Computed values

| Compound | Symmetry | System | Method | Volume [Å³ per atom] | experimental value |
|---|---|---|---|---|---|
| Cs2TiCl6 | Fm-3m | at 6 GPa | PBE | 24.8 | Cs2TiCl6 (Fm-3m) at ambient pressure: volume = 29.64 Å³/atom (diffraction) |
| GeSnHf2O6 | P4/mmm | at 2 GPa | PET-OMat-S (machine-learned potential) | 13.8 | - |
| AlGa2N3 | Cmc2_1 | uniaxial strain ε = +2.4% along [010] | WC | 11.3 | - |
| GeSi11 | Pmm2 | uniaxial strain ε = +3% along [010] | MACE-MPA-0 (machine-learned potential) | 21.0 | - |